Computed values

1. PtAg2Au3 (P4mm): LDA lattice constant a 2.820 Å, lattice constant c 12.15 Å, density 17.22 g/cm³, mean distance to the nearest neighbour 2.809 Å, mean distance from Ag to its 12 nearest neighbours 2.823 Å
2. Cs2AgAuI3Cl3 (Fmm2): SCAN (remark: doubtful: it includes the strain energy of another functional's geometry) energy of mixing from Cs2Au2I3Cl3 and Cs2Ag2I3Cl3 in the Fmm2 structure -1.875 meV/atom
3. Lu (P6_3/mmc), (0001) face, film thickness 16.1 Å: PBEsol mean distance to the nearest neighbour 3.314 Å, distance between the film's outermost nuclei 13.31 Å, shortest distance between two atoms 3.302 Å
4. ordered Si0.5Ge0.5 (Cm), neutral vacant Ge site (site 3 of 5), 30-atom supercell, Si-rich conditions: MACE-MPA-0 (machine-learned potential) formation energy 2.5 eV
5. wurtzite ZnS (P63mc), (11-20) surface, 3.8 Å film: LDA ionization potential 6.6 eV [lab value: ZnS (phase not stated): ionisation energy = 7.5 eV (photothreshold)]
6. ordered W0.5Mo0.5N (P3m1): PBE lattice constant a 2.859 Å, lattice constant c 11.52 Å
7. HfS2, sheet: PBEsol ionization potential 6.3 eV
8. Zn4S3O (P-43m): PBE calculated widest gap near the Fermi level 1.060 eV, calculated gap between filled and empty levels 1.060 eV
9. InGa2Al3As5P (Cm): PBEsol hole mass (harmonic mean over directions) 0.200 m_e, shear modulus (Hill average) 37.71 GPa, Young's modulus (Hill average) 95.90 GPa, highest zone-centre vibration of the computed cell 416.8 cm⁻¹, energy of mixing from InGa2Al3As6 and InGa2Al3P6 in the Cm structure 1.734 meV/atom
10. SnBiSbS4, neutral antisite Bi on the Sb sublattice in a sheet, 28-site supercell: HSE06@PBE calculated widest gap near the Fermi level 1.138 eV, calculated gap between filled and empty levels 1.138 eV
11. monoclinic CaC2-II, (0 1 0) face, film thickness 4.1 Å: PET-MAD-S 1.6+D3(BJ) (machine-learned potential) surface energy 1.0 J/m²
12. Li2GaPTe (P4/mmm), (1 1 0) face, film thickness 10.2 Å: PBEsol density of states within about 0.2 eV of the Fermi level 0.248 states/eV per atom
13. TiNbCN (R3m): PBE density of states within about 0.4 eV of the Fermi level 0.356 states/eV per atom
14. SnHfO3 (R-3), sheet, 2-layer-thick film: LDA cleavage energy 0.3 J/m²
15. pyrite IrS2, Fe replacing Ir, 1/8 substitution: PBEsol (remark: doubtful) density of states within about 0.4 eV of the Fermi level 0.652 states/eV per atom
16. Bi5Sb3S6Se6, sheet: HSE06 (remark: doubtful: it includes the strain energy of another functional's geometry) energy of mixing from Bi4S3Se3 and Sb4S3Se3 as such sheets 3.798 meV/atom
17. rock-salt TaC (Fm-3m), (001) surface, 9.0 Å film: LDA work function 3.7 eV [lab value: work function = 4.3 eV ((001) face, experiment quoted from Aizawa)]
18. Zr2SnSiO8 (I-4m2): PBE lattice constant a 6.803 Å, lattice constant c 6.438 Å, density 5.096 g/cm³, mean distance to the nearest neighbour 1.857 Å, mean distance from Zr to its 4 nearest neighbours 2.157 Å
19. CoCu (P-6m2), (11-20) face, film thickness 7.4 Å: WC work function 4.3 eV
20. InGa2As3 (Imm2), (100) surface, 8.2 Å film: HSEsol electron affinity 3.7 eV
21. ZrGeO4 (Cmmm), (100) surface, 6.5 Å film: HSE06@PBE calculated smallest direct gap 3.396 eV
22. ordered Cd0.5Hg0.5S (P3m1), (11-20) face, film thickness 8.4 Å: PBE surface energy 0.2 J/m²
23. β-SrSi2 (I41/amd), (110) surface, 10.9 Å film: r2SCAN+D4 work function 3.3 eV
24. Mo3TlTe3 (P6_3/m), (0001) face, film thickness 11.5 Å: revPBE (remark: doubtful: it includes the strain energy of another functional's geometry) surface energy 0.6 J/m²
25. Al3InGa2As6 (P1): PBE+D4 (remark: doubtful: it includes the strain energy of another functional's geometry) energy of mixing from In2GaAs3 and Al2GaAs3 in the Cm structure 3.682 meV/atom
26. HfZrCN (P4/mmm), neutral N self-interstitial, 32-site supercell: PBE density of states within about 0.4 eV of the Fermi level 0.229 states/eV per atom
27. SnSi5C6 (Cm): GFN1-xTB (tight binding) calculated widest gap near the Fermi level 2.635 eV, calculated gap between filled and empty levels 2.635 eV
28. ordered W0.5Mo0.5GeSi (Amm2), neutral antisite W on the Mo sublattice, 36-atom supercell, elemental reference states: PBEsol (remark: doubtful: it includes the strain energy of another functional's geometry) formation energy 0.6 eV
29. Na3OBr (Pm-3m), Te substituting for Br, 1 in 8: PBE substitution energy 2.3 eV
30. HfOS (P2_13), (0 0 1) face, film thickness 5.6 Å: PBEsol surface energy 1.4 J/m²
31. WC-type NbN (P-6m2), (11-20) face, film thickness 14.8 Å: PW91 density of states within about 0.2 eV of the Fermi level 0.357 states/eV per atom
32. Si5C3Ge2 (Cm), neutral Ge self-interstitial, 30-atom supercell, elemental reference states: PBEsol (remark: doubtful: it includes the strain energy of another functional's geometry) formation energy 4.4 eV